First-principles data

Crystal, Space group, System, Method, Remark, Result, measured
Y3Te2S2, C2/m, -, DFT-LDA, -, density of electronic states g(E) within roughly 0.2 eV on either side of the Fermi level 0.382 states/eV per atom, -
Ti₄Zr₂GeAs₂, Amm2, biaxially strained by +3% in the (001) plane, HSE06 hybrid DFT, -, density of electronic states g(E) within roughly 0.2 eV on either side of the Fermi level 0.277 states/eV per atom, -
CV₂, P-3m1, +1.2% uniaxial deformation along [0001], GFN1-xTB (tight binding), -, strain energy per atom 1.703 meV per atom; uniaxial stress (tension positive) 2.084 GPa, -
Pt₂TiLi, P4/mmm, -, DFT (PBEsol), -, mean atomic volume 14.1 Å³ per atom, -
BiAuSr, I4₁md, -, HSE06 hybrid DFT, -, calculated band gap 0.00 eV, -
TiSiC2, P63mc, -1.5% uniaxial strain along [11-20], mBJ, -, calculated smallest direct gap 1.724 eV, -
AgCsC₂, P4₂/mmc, -, DD-PBE0, -, calculated smallest direct gap 4.387 eV, -
Ni₄MnY₂As₃, P-4m2, -, r2SCAN meta-GGA, -, total magnetic moment per atom 0.39 μ_B/atom, -
AlInAs₂, P3m1, biaxially strained by -1% in the (11-20) plane, HSE06 hybrid DFT, without LO-TO splitting, highest optical phonon frequency at Γ 358 cm⁻¹, -
AsSb, P6₃mc, -, HSE12s, doubtful: it includes the strain energy of another functional's geometry, relative total energy (C2/m phase taken as zero) 195.3 meV per atom, -
Rh₄P₄Se₃S, R3, -, HSE06 hybrid DFT, -, E_f -0.88 eV atom⁻¹, -
RuIn3, P42/mnm, -, TASK, -, calculated smallest direct gap 0.884 eV, -
ZnCd₂PbSe₄, Pm, -, HSE06 hybrid DFT, -, calculated band gap 1.15 eV, -
SnGe2SeTe2, Cm, -, HSE06@PBE, -, calculated band gap 0.62 eV, -
Pt₅Au, C2/m, P = 16 GPa, MS1, -, density of electronic states g(E) within roughly 0.2 eV on either side of the Fermi level 1.312 states/eV per atom, -
K2PbBr6, I4/m, -, DFT (PBEsol), -, electron effective mass 0.34 m₀, -
NbAlPb₂O₆, Fm-3m, -, HSE06 hybrid DFT, -, E_f -2.22 eV atom⁻¹, -
Ga₂Cu₄TiSc, P4/mmm, -, rMS-RPBEl, -, density of electronic states g(E) within roughly 0.2 eV on either side of the Fermi level 0.519 states/eV per atom; electron spin polarization in an energy window around EF 28.66 %; largest local spin magnetic moment μ_spin 0.637 Bohr magnetons, -
HfCu₂S₂Se, C2/m, -, PET-OMAD-S (machine-learned potential), -, E_f -0.86 eV atom⁻¹, -
33R-SiC, R3m, at 4 GPa, EV93, -, calculated smallest direct gap 3.281 eV, "SiC (3C, F-43m) at ambient pressure: smallest direct gap 6.0 eV (298 K)"
TaHfGe, I4/mmm, -, r2SCAN meta-GGA, -, mean atomic volume 18.2 Å³ per atom, -
TlCuO2, P63/mmc, -, DFT (PBEsol), -, density of electronic states g(E) within roughly 0.2 eV on either side of the Fermi level 0.678 states/eV per atom, -
Ta₂NaRbO₆, Amm2, same cell size and shape as KNaTa₂O₆, DFT (PBEsol), -, mean nearest-neighbour (NN) spacing 2.137 Å; mean bond length between the Rb site and its 12 nearest neighbours 2.841 Å, -
delafossite AgInO2, R-3m, -3% biaxial strain in the (11-20) plane, LDA (VWN), -, calculated band gap 0.35 eV, "AgInO2 (R-3m): optical gap 2.1 eV (from a Tauc plot, at an unstated temperature, by diffuse reflectance, on a powder)"
Sr3CoZnO6, R-3c, spins ferromagnetic, r2SCAN meta-GGA, -, mean atomic volume 12.9 Å³ per atom, "Sr3CoZnO6 (R-3c): volume 13.04 Å³/atom (295 K, diffraction)"
In₃Co₂Mn, P4/mmm, -, r2SCAN meta-GGA, -, transverse acoustic velocity vT in polycrystalline form 2.223 km/s; θD from the mean sound velocity 291.3 K, -
CaIn5O8, F-43m, at 10 GPa, DFT (PBEsol), -, mean atomic volume 13.4 Å³ per atom, -
In₂Ga₂Co₃, R-3m, biaxially strained by +1.5% in the (10-10) plane, r2SCAN meta-GGA, -, cell length c 19.95 Å; D_calc 8.617 g cm⁻³; mean nearest-neighbour (NN) spacing 2.460 Å; minimum distance from In to its nearest neighbors 2.554 Å; longest In–neighbour distance in the first coordination sphere 3.200 Å; perpendicular strain ε⊥ along the (10-10) normal -1.212 %, -
Hg3Cd5S7Se, P3m1, -, DFT (PBEsol), -, mean atomic volume 25.5 Å³ per atom, -
Sn₄CoPd₂, C2/m, biaxially strained by -3% in the (001) plane, r2SCAN meta-GGA, -, unit-cell parameter a 12.78 Å; b 3.570 Å; cell length c 6.753 Å; D_calc 9.036 g cm⁻³; mean nearest-neighbour (NN) spacing 2.586 Å; minimum distance from Pd to its nearest neighbors 2.642 Å, -
MoRu₂TiN₄, P-3m1, -, mBEEF, -, calculated band gap 0.00 eV, -
Al₂PdIr₂MnTi₂, P-4m2, "+2.4% (001) biaxial strain, out-of-plane dimension fixed", r2SCAN meta-GGA, -, density of electronic states g(E) within roughly 0.2 eV on either side of the Fermi level 0.329 states/eV per atom; average in-plane stress (tensile positive) 10.15 GPa, -